First-principles data

Crystal & Symmetry & System & Functional & Result & experimental value \\
\hline
GaInAsBi & R3m, rhombohedral & - & PW91 & formation energy -0.13 eV/atom & - \\
diamond (C) & - & - & DFT (PBEsol) & average volume per atom 5.6 Å³/atom & volume 5.67 Å³/atom (313 K, diffraction) \\
hcp Ru & P63/mmc, hexagonal & +1.5% (0001) biaxial strain & rev-vdW-DF2 & lowest Γ-point phonon frequency excluding acoustic modes (imaginary reported as negative) 192.2 cm⁻¹ & - \\
SnSi3C2Ge2 & Pm, monoclinic & - & SevenNet-0 (machine-learned potential) & arithmetic mean of the Voigt and Reuss shear moduli 36.99 GPa; E_Hill 98.47 GPa; ν_VRH 0.331; empirically estimated Vickers hardness 5.585 GPa; vL (polycrystal) 5.606 km/s; transverse wave speed cT in a polycrystalline solid 2.817 km/s & - \\
Ta3NbC4 & Pmmm & - & DFT (PBE) & a-axis lattice constant 3.171 angstrom; unit-cell parameter b 4.463 angstrom; lattice constant c 6.341 angstrom; volumetric mass density 12.65 g/cm^3; average nearest-neighbor distance ⟨dNN⟩ 2.232 angstrom; shortest Ta–neighbor distance in the first coordination shell 2.232 angstrom & - \\
VTaS2Se2 & P3m1, trigonal & fixed TaMoS2Se2 cell & DFT-LDA & net magnetic moment μ 0.12 μ_B/atom & - \\
CuCo3 & C2/m, monoclinic & - & EAM (force field) & lowest Γ-point phonon frequency excluding acoustic modes (imaginary reported as negative) 126.1 cm⁻¹ & - \\
CuPb2CdO4 & Pmm2, orthorhombic & under an applied pressure of 6 GPa & r2SCAN+rVV10 & net magnetic moment μ 0.12 μ_B/atom & - \\